According to r2SCAN meta-GGA, Zn3CdO2S2 [C2] (+2% biaxial strain in the (001) plane) has a volume of 16.6 Å³ per atom. At the r2SCAN+SOC level, TiNbGe2As2 [P4mm, No. 99] shows a volume of 16.8 Å³ per atom. According to PET-OMat-S (machine-learned potential), Cd2Zn2SeTe3 [P3m1, No. 156] has a volume of 31.4 Å³ per atom. According to r2SCAN meta-GGA, Ag2B2TeS2Se [C2, No. 5] has a volume of 18.5 Å³ per atom. According to HSE06 hybrid DFT, the La-Ni-Zn compound La2NiZn [Amm2, No. 38] has a volume of 26.2 Å³ per atom. At the HSE06 hybrid DFT level, RaMgPH [P3m1, No. 156] shows a volume of 22.6 Å³ per atom. According to r2SCAN meta-GGA, GdOBr [P4/nmm] has a volume of 22.1 Å³ per atom. At the HSE06 hybrid DFT level, the yttrium scandium aluminum nitride YScAl2N4 [P4/mmm, No. 123] shows a volume of 11.0 Å³ per atom. According to MACE-MPA-0 (machine-learned potential), zircon-type ScVO4 [I41/amd] (at 8 GPa) has a volume of 11.7 Å³ per atom. In the lab, ScVO4 (I41/amd) at ambient pressure shows a volume of 11.79 Å³/atom (296 K, diffraction). At the HSE06 hybrid DFT level, TaGe2 [I4/mmm] shows a volume of 16.0 Å³ per atom. Experimentally, TaGe2 (P6222) has a volume of 15.79 Å³/atom (diffraction). According to HISS, L12 Ni3Sn [Pm-3m, No. 221] (+1.6% uniaxial strain along [001]) has a volume of 12.4 Å³ per atom. Measurements on unstrained Ni3Sn (Pm-3m) find a volume of 13.03 Å³/atom (diffraction). At the r2SCAN+SOC level, the Pt-Rh-Cu-Al compound PtRhCuAl3 [Pmm2, No. 25] shows a volume of 16.2 Å³ per atom.